Simulation summary

Crystal  Symmetry  System  lab value  Functional  Remark  Result
NiV2O6  P21/c, no. 14  -  -  PBEsol  -  largest atomic moment 1.32 μB; magnetisation 0.00 T; lead of parallel spins over the best other order -9 meV per magnetic atom
PbSnS2  P21/m  -  PbSnS2 (teallite, GeS type, Pnma): density = 6.501 g/cm³ (298 K, X-ray diffraction)  r2SCAN  -  density 6.16 g/cm³; energy above competing phases 14 meV/atom; cohesive energy 3.56 eV/atom
RhAsS  Pmn21, no. 31  -  RhAsS (pyrite type, Pa-3): density = 7.22 g/cm³ (298 K, X-ray density)  r2SCAN  -  density 6.90 g/cm³; energy above competing phases 33 meV/atom; cohesive energy 4.47 eV/atom
Li5Be2N3  P-1, no. 2  -  -  r2SCAN  -  calculated least direct gap 2.41 eV
LiFeO2  P-6m2  -  -  r²SCAN with spin-orbit coupling in second variation  -  anisotropy constant K in r2SCAN 0.53 MJ/m³; anisotropy energy per magnetic atom in r2SCAN 0.132 meV; orbital moment of the most magnetic atom in r2SCAN 0.013 μB
RbRaBr3  Pnma, no. 62  -  -  r2SCAN  -  energy of formation -2.3 eV/atom
RbHgCl3  P63/mmc  -  -  r2SCAN  -  calculated least direct gap 2.62 eV
Ti3Te4  P-3m1, no. 164  -  -  r²SCAN+D4  -  density 6.16 g/cm³; energy above competing phases 82 meV/atom; states at Fermi level 0.56 per eV per atom
LiErS2  P-3m1, no. 164  -  -  rev-vdW-DF2  4f moments left out  net moment 0.0 μB/atom
YCuAs2  P4/nmm, no. 129  -  -  r2SCAN  -  energy of formation -0.9 eV/atom
LiFeF4  Pnc2, no. 30  -  -  r²SCAN+U  -  energy of formation -2.8 eV/atom
CuFeCl6  P2/m, no. 10  pH: 7  -  a Pourbaix diagram (r²SCAN+U, with tabulated energies of ions and oxides)  -  driving force to decompose in water at pH 7 and 1.23 V 0.70 eV per atom; share of its atoms other than O and H that dissolve or leave as gas at pH 7 and 1.23 V 75 %; volume of the solids with oxygen that it turns into at pH 7 and 1.23 V, over its own 0.2